First-principles data

crystal	space group	functional	bulk modulus B [GPa]	lab value
Ga3K	I-4m2, no. 119	r²SCAN	39	-
Ga5V2	P4/mbm, no. 127	r²SCAN	107	-
ZnCaSr	Pnma, no. 62	r²SCAN	23	-
WO3	P2_1/c, no. 14	r²SCAN	47	-
corundum-type In2S3	-	r²SCAN+rVV10	86	In2S3 (I41/amd): bulk modulus = 63 GPa (powder, high-pressure X-ray diffraction)
Zr6C2N	P4_2/mnm, no. 136	r²SCAN	168	-
Y2BaO2	I4/mmm, no. 139	r²SCAN+rVV10	36	-
Al4MnZnS8	P-4, no. 81	r²SCAN+rVV10	50	-
Sc3Se2S2	C2/m	r²SCAN	67	-
pyrochlore Hf2Y2O7	Fd-3m, no. 227	r²SCAN	182	-
Sr3Fe2O5	Immm	r²SCAN+U	108	-
Be4IrV	F-43m, no. 216	GGA-PBEsol	209	-